DFT results

CaCdCo4O8 (F-43m), external pressure of 5 GPa by DFT-PBE (remark: doubtful) => hole mass (harmonic mean over directions) 5.050 m_e
LaTeCl (P4/nmm), uniaxial [110] strain of -3.6% by PET-OMat-S (machine-learned potential) => lowest optical phonon at the zone centre (negative if imaginary) 57.00 cm⁻¹
Pb2Sn2I7Br, 2D slab by DFT-r2SCAN (remark: doubtful) => ionization potential 6.31 eV
A15 Ti3Ir by DFT-r2SCAN => volume 15.6 Å³ per atom [observed: volume = 15.71 Å³/atom (diffraction)]
SrCoAl4 (Cmcm) by DFT-PBE => formation energy -0.28 eV per atom
AuNiB (Pmn21) by WC => formation energy 0.13 eV per atom
Co3NiCu4 (C2), +0.5% biaxial strain in the (100) plane by DFT-PBEsol => longest distance from Ni to its first shell of neighbours 2.516 Å, strain normal to the (100) plane -0.322 %
CaCO3 (Pnma), under biaxial strain of +1.6% in the (001) plane by r2SCAN+D3(BJ) => mean electron effective mass 1.37 electron masses